Simulation summary

- FeCoC2O6 in R-3: DFT-PBEsol net moment 0.70 μB per atom
- dhcp Al in P6_3/mmc: MEAM (force field) volume 16.6 Å³ per atom [lab value: Al (Fm-3m): volume = 16.60 Å³/atom (diffraction)]
- Co2Pd5Zn2Ga in C2/m: DFT-PBE largest spin moment on one atom 1.740 μB
- ScTaSb2Cl2 in P2/m, pressure: 8 GPa: PBE+D3(BJ) longest distance from Cl to its first shell of neighbours 2.500 Å, change in volume -12.55 %
- Bi2Te3 in C2/c: DFT (LDA) volume 33.1 Å³ per atom [lab value: Bi2Te3 (R-3m): volume = 33.95 Å³/atom (diffraction)]
- NiB in Cmcm: r²SCAN+rVV10 density of states within about 0.2 eV of the Fermi level 0.262 states/eV per atom, mean Fermi velocity 5.138 10⁵ m/s
- BiSbSeTe2, sheet, -1.5% biaxial strain in its plane: r²SCAN+D3(BJ) theoretical smallest direct gap 1.317 eV
- IrNi3CuAl5 in P4mm: DFT-r2SCAN volume 12.3 Å³ per atom
- MnP2O7 in P6_3/m, AFM, alternating (0001) planes: PBE+U theoretical smallest direct gap 2.210 eV
- WMo3S4Se4 in P3m1: PBE+D3(BJ) volume 18.5 Å³ per atom
- Pb6ZnSe7 in R-3m: DFT-PBEsol energy of formation -0.50 eV per atom
- TaNb2N3 in P-6m2, under biaxial strain of +3% in the (0001) plane: DFT-r2SCAN lattice constant a 3.037 Å, lattice constant c 8.563 Å, density 9.924 g/cm³, mean distance to the nearest neighbour 2.257 Å, shortest distance from N to its first shell of neighbours 2.254 Å, longest distance from N to its first shell of neighbours 2.269 Å